Computed values

With PET-OMAD-S (machine-learned potential), we obtain for ScInS2 (space group P63/mmc) an average volume per atom of 21.4 A^3/atom.

With PBEsol, we obtain for B31 NiSi (+2% uniaxial strain along [100]) an average volume per atom of 11.9 A^3/atom. Measurements on unstrained NiSi (Pnma) find a volume of 12.10 Å³/atom (diffraction).

With SevenNet-0 (machine-learned potential), we obtain for Co2Zn2Ge (space group P-3m1) an average volume per atom of 13.8 A^3/atom.

With SOGGA, we obtain for AgCd2Ga (space group R3m) an average volume per atom of 18.5 A^3/atom.

With r2SCAN, we obtain for Li3PTeSe3 (space group Cm) an average volume per atom of 24.6 A^3/atom.

With vdW-DF3-opt1, we obtain for LaNi4Sn (space group Cmmm) an average volume per atom of 15.6 A^3/atom.

With r2SCAN, we obtain for Si3GeC6 (space group Cm) (+0.75% biaxial strain in the (100) plane) an average volume per atom of 10.3 A^3/atom.

Calculations on VNi2Si2 (space group I4/mmm) with PBEsol yield an average volume per atom of 12.1 A^3/atom.

With mBEEF, we obtain for Hf2PdSi2 (space group Immm) an average volume per atom of 16.1 A^3/atom.

With SevenNet-0 (machine-learned potential), we obtain for BaSrZnTeO6 (space group Cm) an average volume per atom of 13.6 A^3/atom.

Calculations on CsYCdBr6 (space group P312) with vdW-DF3-opt2 (remark: doubtful: it relaxed to a cell whose proportions differ from the given one's by over 8%) yield an average volume per atom of 38.7 A^3/atom.

Calculations on SrPdRuGe2 (space group F222) with PBEsol yield an average volume per atom of 18.8 A^3/atom.

With PBEsol, we obtain for TaPtGa (space group F-43m) (-2% uniaxial strain along [110]) an average volume per atom of 17.8 A^3/atom.

With r2SCAN, we obtain for RhIn2 (space group I4/mcm) (remark: doubtful: the cell's symmetry or starting geometry may have kept it from a lower structure) an average volume per atom of 20.2 A^3/atom.

With r2SCAN, we obtain for Cu2HgSnS4 (space group I-42m) (-1% uniaxial strain along [110]) an average volume per atom of 21.3 A^3/atom.

Calculations on chalcopyrite LiInSe2 with WC yield an average volume per atom of 26.0 A^3/atom.

Calculations on Al3BN2P2 (space group P-4m2) with HSE06 yield an average volume per atom of 12.8 A^3/atom.

Calculations on Mg3ZnO4 (space group P-6m2) with PBEsol yield an average volume per atom of 11.1 A^3/atom.

Calculations on Zr2Pt2GaSb (space group I-42d) (+1.6% uniaxial strain along [110]) with PET-OMAD-S (machine-learned potential) yield an average volume per atom of 20.4 A^3/atom.

Calculations on NbPt3 (space group P4/mmm) with LDA yield an average volume per atom of 15.1 A^3/atom. Experiment gives NbPt3 (P21/m) a volume of 15.35 Å³/atom (diffraction).

With HSE06, we obtain for TaCrC (space group P3m1) (remark: doubtful: the cells may be in different spin or electronic states, so their differences needn't come from the stated change) an average volume per atom of 11.6 A^3/atom.

Calculations on ZrSi2 (space group Cmcm) (at 6 GPa) with r2SCAN yield an average volume per atom of 16.0 A^3/atom. In experiments on ZrSi2 (Cmcm) at ambient pressure, the volume is 16.79 Å³/atom (diffraction).

With HSE06, we obtain for Cs2BrClF2 (space group I4mm) an average volume per atom of 31.3 A^3/atom.

With PBEsol, we obtain for Pt4SeS3 (space group I-42m) an average volume per atom of 19.0 A^3/atom.